First-principles data

Formula, Space group, System, Theory, Result, lab value
nickel orthosilicate, "Fd3̄m, no. 227", -1.6% biaxial strain in the (110) plane, PBEsol, mean atomic volume 9.1 A^3/atom, "unstrained Ni2SiO4 (Fd-3m): volume 9.30 Å³/atom (296 K, diffraction)"
Ta4Nb4NiPd3, I4mm, -, HISS, mean atomic volume 16.5 A^3/atom, -
zinc selenide, "P3m1, no. 156", -, optB86b-vdW, calculated min. direct gap 1.144 eV, ZnSe (F-43m): band gap 2.8 eV (0 K)
Al1 B1 In4 Ir4, "C2/m, no. 12", -, PBEsol, density of electronic states g(E) within roughly 0.4 eV on either side of the Fermi level 0.345 states/eV per atom; Voigt–Reuss–Hill shear modulus 67.77 GPa; VRH-averaged elastic modulus E 178.8 GPa; maximum zone-centre phonon frequency ω_max of the modelled cell 670.1 cm⁻¹; Hill-averaged Poisson ratio 0.319; longitudinal wave speed c_L in a polycrystal 4.484 km s⁻¹, -
Ba1 Mg2 S3, "Immm, no. 71", -, HSE06, mean atomic volume 23.0 A^3/atom, -
Ag1 Au5 Zn4, "C2/m, no. 12", -, PBEsol, density of electronic states g(E) within roughly 0.4 eV on either side of the Fermi level 0.252 states/eV per atom; maximum zone-centre phonon frequency ω_max of the modelled cell 185.1 cm⁻¹, -
Ag1 F4 Na1, "I4/mcm, no. 140", -, LDA, calculated bandgap 1.38 eV, -
Ni2 Pt2 W1, "C2/m, no. 12", -, HSE06, mean atomic volume 13.3 A^3/atom, -